Simulation summary

PET-OMat-S (machine-learned potential) gives MnP-type PdSn an atomic volume of 19.9 Å³/atom. When PdSn (Pnma) is measured, the volume is 18.74 Å³/atom (diffraction).
vdW-DF-cx gives a (010)-oriented surface of Ag3In2BiO6 (space group C2/m) (10.2-Å-thick slab) an EA of 3.49 eV.
GGA-PBEsol predicts that a neutral vacant Te site (VTe) (site 3 of 5) in Ge2Sb2Te5 (space group Cm) (supercell size: 36 atoms) has a theoretical gap between the highest occupied and lowest unoccupied levels of 0.000 eV.
PET-OMat-S (machine-learned potential) predicts that neutral antisite S on the P sublattice (SP) in KLi2PS4 (space group I-42m) (32-atom supercell, referenced to the pure elements) has a defect formation energy of 3.53 eV.
HSE06 gives ZrTiO4 (space group C2/m) a theoretical band gap of 4.27 eV. Measurements on ZrTiO4 (alloy, Pbcn) find a band gap of 3.65 eV (diffuse reflectance at room temperature).
GGA-PBEsol predicts that a (100)-oriented surface of TiAsTe (space group Immm) (3.5-Å-thick slab) has a work function of 4.50 eV.
HSE06 gives a (11-20)-oriented surface of Y2Ni2SiTe (space group R3m) (8.6-Å-thick slab) a theoretical minimum vertical band gap of 0.536 eV.
GGA-PBEsol predicts that a (110) film of ScRu (around 9 angstroms thick, outermost scandium swapped out for titanium) has a theoretical band gap of 0.00 eV.
optB88-vdW gives As substituting for S (site 2 of 3) in NbWS3Se (space group P3m1) (1 in 12) (remark: doubtful: it includes the strain energy of another functional's geometry) a ΔE_sub of 2.25 eV.
GGA-PBEsol gives In2Al3As5 (space group C2) a ΔHf of -0.34 eV/atom.
HSE06 gives Zr substituting for Ti (site 2 of 2) in Ti2NbVO8 (space group P1) (1 in 6) a theoretical maximum gap around the Fermi energy of 2.015 eV, a theoretical gap between the highest occupied and lowest unoccupied levels of 1.154 eV and a highest spin magnetic moment among all atomic sites of 1.369 μB.
PBEsol+D3(BJ) gives a (100)-oriented surface of Zn3S2Se (space group Imm2) (9.6-Å-thick slab) an ionisation energy of 6.02 eV.
GGA-PBEsol gives MgCdZn2O4 (space group Pm) an a-axis lattice constant of 5.349 Å, a b lattice parameter of 3.316 Å and a lattice parameter c of 5.805 Å.
HSE06@PBE gives Ag replacing Li (AgLi) in LiF (1/16 substitution) a theoretical maximum gap around the Fermi energy of 6.150 eV and a theoretical gap between the highest occupied and lowest unoccupied levels of 6.150 eV. Experimentally, undoped LiF (NaCl structure, Fm-3m) has a band gap of 13.6 eV.
GGA-PBE predicts that Pd6Te5Se (space group R32) (remark: doubtful: it includes the strain energy of another functional's geometry) has an energy relative to the composition-weighted average of PdSe and PdTe in their P63/mmc forms of 9.636 meV per atom.
PET-MAD-S 1.6 (machine-learned potential) predicts that a neutral Th vacancy in ThIrGa (space group P31m) (27-atom cell, from the pure elements) has a defect formation energy of 4.39 eV.